Calculated properties

Formula  Symmetry  System  experiment  Theory  Electron affinity χ [eV]
Sc2S2Se  I-4m2  (100) surface, 7.6 Å film  -  GGA-PBEsol  5.37
cubic KBH4(110) surface  F-43m, No. 216  7.1 Å film  -  GGA-PBE  1.33
Ba2OS(11-20) surface  P3m1, No. 156  4.6 Å film  -  DFT-LDA  1.95
monoclinic Ga2O3(100) surface  -  17.9 Å film  electron affinity = 4 eV (single crystal, (100) face, photoemission spectroscopy)  HSE06@PBE  4.43
NaTaN2(11-20) surface  R-3m, No. 166  6.2 Å film  -  GGA-PBEsol  2.41
monoclinic GeP  -  two-dimensional crystal, 2 layers  -  DFT-LDA  4.37
ordered GeS0.2Te0.8(010) surface  Cm, No. 8  4.1 Å film  -  GGA-PBEsol  4.05
BaCdSbF  P4/nmm  (100) surface, 9.3 Å film  -  PBE+D3(BJ)  2.38
Na2Te  -  (110) film, about 8 Å thick, with Li for the outermost Na  -  PBE+D3(BJ)  2.94
alpha-PbO2-type SnO2(100) surface  Pbcn, No. 60  9.6 Å film  SnO2 (P42/mnm): electron affinity = 4.5 eV  r2SCAN meta-GGA  6.90
In2GaAl2As5(11-20) surface  R3m, No. 160  4.1 Å film  -  r2SCAN+rVV10  3.60
TiO2(B)  C2/m  (100) surface, 5.8 Å film  TiO2 (phase not stated): electron affinity = 4.1 eV (from conduction band minimum versus vacuum)  GGA-PBEsol  4.62